With rSCAN, we obtain for rock-salt sodium hydride (0 0 1) (12.0 Å thin film) a calculated energy band gap of 3.69 eV.

With HSE06@PBE, we obtain for smithsonite (ZnCO3) in R-3c a calculated energy band gap of 5.84 eV.

With HSEsol, we obtain for Al3PAs2 in P3m1 a calculated energy band gap of 1.99 eV.

With PBE+U, we obtain for O$_{6}$PbSnSrTi in F$\bar{4}$3m a calculated energy band gap of 2.78 eV.

With r²SCAN, we obtain for CoFe$_{4}$Mn$_{2}$Pt in P4/mmm a calculated energy band gap of 0.00 eV.

With r²SCAN, we obtain for a film with its surfaces parallel to the (111) planes of chromium (approx. thickness 7 Å, Mo instead of the outermost Cr) a calculated energy band gap of 0.00 eV.

Calculations on ordered PtSe$_{0.5}$Te$_{1.5}$ (0 1 0) in Cm (4.0 Å thin film) with GGA-PBEsol yield a calculated energy band gap of 0.00 eV.

Calculations on AlIn$_{2}$N$_{4}$Sc in P2/m with mBJ yield a calculated energy band gap of 2.03 eV.

With GGA-PBE, we obtain for the (010) surface of WMo4 in Fmmm (4.4 Å film) a calculated energy band gap of 0.00 eV.

Calculations on the (100) surface of SrFePdGe2 in I-4m2 (4.2 Å film) with GGA-PBEsol yield a calculated energy band gap of 0.00 eV.

Calculations on ordered Sn$_{0.25}$Si$_{0.75}$C in Cm with GGA-PBEsol yield a calculated energy band gap of 0.00 eV.

With PBE0@PBE, we obtain for a nanosheet of Sb$_{2}$Se$_{2}$Te in R3m (3 monolayers) (remark: doubtful: the step to a band edge, which was taken from another method's bands, may not hold here) a calculated energy band gap of 0.62 eV.

Calculations on the (001) surface of ScInN2 in I41/amd (9.1 Å film) with DFT-LDA yield a calculated energy band gap of 0.24 eV.

Calculations on vacancy-ordered double perovskite cesium tellurium chloride (1 1 1) in Fm$\bar{3}$m (12.5 Å thin film) with HSE yield a calculated energy band gap of 3.67 eV. In experiments on bulk Cs2TeCl6 (Fm-3m), the optical gap is 3.15 eV (powder, 300 K, UV-vis absorption).

Calculations on a sheet of 2H-SnS2 in P-3m1 (4 layers) with HSE yield a calculated energy band gap of 2.21 eV. Experiment gives SnS2 (P-3m1) a band gap of 2.27 eV (monolayer).

Calculations on BiRh$_{2}$SbZr$_{2}$ (11$\bar{2}$0) in R3m (6.8 Å thin film) with GGA-PBE yield a calculated energy band gap of 0.00 eV.

With HSE06@PBE, we obtain for ferroelectric lithium tantalate a calculated energy band gap of 5.58 eV. When LiTaO3 (R3c) is measured, the band gap is 4.7 eV.

Calculations on the (11-20) surface of hexagonal CsMgCl3 in P63/mmc (14.9 Å film) with GGA-PBEsol yield a calculated energy band gap of 4.90 eV. When bulk CsMgCl3 (P63/mmc) is measured, the band gap is 8.5 eV.

With rev-vdW-DF2, we obtain for a nanosheet of ordered Hf$_{0.5}$Zr$_{0.5}$Se$_{2}$ in C2/m (2 monolayers) a calculated energy band gap of 0.33 eV.

Calculations on a nanosheet of Ge$_{2}$SSe$_{3}$Sn$_{2}$ in Pm (2 monolayers) with rev-vdW-DF2 (remark: doubtful: the gap is so narrow that the bands may be crossed or inverted) yield a calculated energy band gap of 0.11 eV.

With HSE, we obtain for wurtzite aluminum phosphide (11$\bar{2}$0) in P6$_{3}$mc (3.9 Å thin film) a calculated energy band gap of 3.02 eV. Experiment gives bulk AlP (zinc blende, F-43m) a band gap of 2.43 eV (298 K).

With GGA-PBEsol, we obtain for Hf2GeSiO8 in I-4m2 a calculated energy band gap of 4.83 eV.

Calculations on GeSb$_{2}$Se$_{2}$Te$_{2}$ in R3m with LAK yield a calculated energy band gap of 0.56 eV.

Calculations on the (110) surface of OsRuAl4 in C2/m (5.9 Å film) with GGA-PBEsol yield a calculated energy band gap of 0.00 eV.